Simulation summary

Q: What does DFT-HSE06 give for cubic Fr2TcBr6 (Fm-3m, No. 225)?
A: The theoretical band gap is 2.80 eV.

Q: What does DFT-r2SCAN give for triclinic Ti4TaNb (P-1, No. 2)?
A: The theoretical band gap is 0.00 eV.

Q: What does DFT-HSE06 give for monoclinic C19H13BrO2 (P21, No. 4)?
A: The theoretical band gap is 3.58 eV.

Q: What does DFT-HSE06 give for monoclinic CsRbMoO4 (P21/m, No. 11)?
A: The theoretical band gap is 6.12 eV.

Task: estimate the DFT-HSE06 result for tetragonal Sr2SnSb2 (P4/mbm, No. 127).
Answer: theoretical band gap 0.00 eV

Task: estimate the DFT-r2SCAN result for TiTaN (Pnma).
Answer: theoretical band gap 0.00 eV

Q: What does DFT-HSE06 give for trigonal CsTc(SO4)2 (P-3, No. 147)?
A: The theoretical band gap is 2.36 eV.

Q: What does DFT-r2SCAN give for VCoRuPt (Pmmm)?
A: The theoretical band gap is 0.00 eV.

Task: estimate the DFT-r2SCAN result for orthorhombic Zr4PtGa3 (Pmm2, No. 25).
Answer: theoretical band gap 0.00 eV

Task: estimate the DFT-HSE06 result for Ba2SrY2Cu2PtO10 (C2/m).
Answer: theoretical band gap 3.55 eV

Q: What does DFT-HSE06 give for Na3CePu2S6 (C2/m)?
A: The theoretical band gap is 2.08 eV.

Q: What does r²SCAN+rVV10 give for monoclinic Ba2Rh (C2/m, No. 12)?
A: The theoretical band gap is 0.00 eV.

Task: estimate the DFT-HSE06 result for triclinic Ba4Sr4Cu5Co3O24 (P1, No. 1).
Answer: theoretical band gap 0.00 eV

Q: What does DFT-HSE06 give for orthorhombic KAgF3 (potassium trifluoroargentate(II)) (Pnma, No. 62)?
A: The theoretical band gap is 2.07 eV.

Task: estimate the r²SCAN+U+rVV10 result for monoclinic Rb2Cu2MnCl6 (C2/m, No. 12).
Answer: theoretical band gap 2.23 eV

Task: estimate the DFT-HSE06 result for hexagonal Gd2O2Se (gadolinium oxyselenide) (P63/mmc, No. 194).
Answer: theoretical band gap 3.08 eV
Measurements on Gd2O2Se (P-3m1) find a band gap of 3.6 eV (powder).

Task: estimate the DFT-HSE06 result for triclinic Y3CuO6 (P-1, No. 2).
Answer: theoretical band gap 2.26 eV

Q: What does DFT-r2SCAN give for tetragonal Mn2IrS4 (P4122, No. 91)?
A: The theoretical band gap is 0.28 eV.

Q: What does DFT-HSE06 give for monoclinic Ba6Bi2AsSe (P21/c, No. 14)?
A: The theoretical band gap is 0.00 eV.

Q: What does DFT-HSE06 give for monoclinic K3CeNp2Te6 (C2/m, No. 12)?
A: The theoretical band gap is 1.46 eV.

Task: estimate the DFT-r2SCAN result for Mg3Pt2Ge2 (Pbcm).
Answer: theoretical band gap 0.00 eV

Q: What does DFT-HSE06 give for rock-salt germanium monotelluride?
A: The theoretical band gap is 0.42 eV.
Measurements on GeTe (amorphous) find an optical gap of 0.7 eV (298 K, Tauc gap).

Task: estimate the DFT-r2SCAN result for tetragonal FeCoRh6 (P4/mmm, No. 123).
Answer: theoretical band gap 0.00 eV

Q: What does DFT-HSE06 give for K3Y2SbTe6 (C2/m)?
A: The theoretical band gap is 2.46 eV.